Task: estimate the PBEsol result for BaMg2P2O8 (R-3).
Answer: E_f -2.79 eV atom⁻¹

Task: estimate the HSE06 result for the (100) surface plane of Cu₅Au₂Pd₄ (C2/m) (d_slab = 19.2 Å).
Answer: work function φ 4.66 eV

Q: What does HSE06 give for Zn-site W (W_Zn) in chalcopyrite zinc germanium arsenide (I4̄2d) (1-in-8 replacement)?
A: The computed largest energy gap near the Fermi level is 0.452 eV and the computed electronic gap between occupied and empty levels is 0.452 eV.
In experiments on undoped ZnGeAs2 (I-42d), the band gap is 1.15 eV.

Q: What does SevenNet-l3i5 (machine-learned potential) give for Y4NiPd3As4 (Pm) (remark: doubtful: the cell and its end members may not have kept one structure)?
A: The ΔE_mix vs. Pnma YPdAs and Pnma YNiAs is 19.18 meV/atom.

Task: estimate the HISS result for the (001) surface plane of Pt₂Ru (I4/mmm) (d_slab = 5.8 Å).
Answer: computed bandgap energy 0.00 eV

Task: estimate the HSE06 result for Fe₂Ti₂Zr₂As₃ (Amm2).
Answer: computed bandgap energy 0.00 eV

Task: estimate the r²SCAN result for Ba-site K (K_Ba) in Al₇ZnBa₂ (P4̄m2) (1-in-8 replacement) (remark: doubtful).
Answer: energy of substitution 1.70 eV

Q: What does PBEsol give for the (001) surface plane of Au₃Sc (Pmmn) (d_slab = 5.0 Å) (remark: doubtful)?
A: The N(E) within ~0.2 eV of EF is 0.503 states/eV per atom.

Task: estimate the MS-PBEl result for the (010) surface plane of Ag₃AuMg (Cmcm) (d_slab = 10.4 Å) (remark: doubtful: it includes the strain energy of another functional's geometry).
Answer: surface energy 0.94 J/m2

Task: estimate the LDA result for the (110) surface plane of Al₄MoTi (Imma) (d_slab = 8.2 Å).
Answer: work function φ 4.39 eV

Q: What does r²SCAN give for the (112̄0) surface plane of AuK₂Cs₃As₂ (R3̄m) (d_slab = 14.9 Å)?
A: The mean nearest-neighbor separation is 3.092 Å, the extent of the slab's atomic coordinates along the surface normal is 12.78 Å and the minimum interatomic distance is 2.513 Å.

Task: estimate the r2SCAN+D4 result for a neutral native Se interstitial (Seᵢ) in GaInZnSe₃Te (P1) (35 atoms per supercell, pure elements as reference) (remark: doubtful: it includes the strain energy of another functional's geometry).
Answer: formation energy 1.21 eV

Task: estimate the r2SCAN+D4 result for Te-site Sb (Sb_Te) (site 4 of 6) in HgCd₆SeTe₆ (R3m) (1-in-18 replacement) (remark: doubtful).
Answer: total magnetization of the cell 0.447 Bohr magnetons and maximum spin magnetic moment on a single atom 0.074 Bohr magnetons

Task: estimate the r²SCAN result for the (001) surface plane of VTi₃O₈ (Immm) (d_slab = 9.7 Å).
Answer: N(E) within ~0.2 eV of EF 0.129 states/eV per atom, spin polarization ratio near the Fermi energy 99.46 % and maximum spin magnetic moment on a single atom 1.479 Bohr magnetons

Task: estimate the PET-OMAD-S (machine-learned potential) result for Y2SiS (I41/amd).
Answer: volume 22.3 Å3/atom

Q: What does r²SCAN give for ZnNiIrNb (I4̄m2)?
A: The lattice parameter along the a axis is 3.901 Å and the unit-cell parameter c is 7.313 Å.